Simulation summary

thorium (Fm-3m), (111) slab; DFT (r2SCAN); surface formation energy 1.11 J/m²
double perovskite Tl2NiMnO6; DFT-PBE; average volume per atom 11.3 Å^3/atom
Na2MnF4 (P1); DFT (r2SCAN); ΔH_f -2.91 eV/atom
Pd2Pb (Pnma); DFT (r2SCAN); average volume per atom 18.3 Å^3/atom
PrAuSb2 (P4/nmm); r2SCAN+rVV10; mass per unit volume 9.46 g/cm³; energy relative to competing phases 35 meV atom⁻¹; DOS at E_F 0.26 per eV per atom
Ba2Mg(BO3)2 (R-3m); DD-r2SCANH with spin-orbit coupling; offset of the lowest direct gap above the band gap computed with DD-r²SCANH 0.00 eV
K2LiVO4 (C2/m); DFT-PBE; average volume per atom 15.9 Å^3/atom [measured: volume 15.24 Å³/atom (diffraction)]
gugiaite (Ca2BeSi2O7); an optimally tuned hybrid; theoretical E_gap 8.67 eV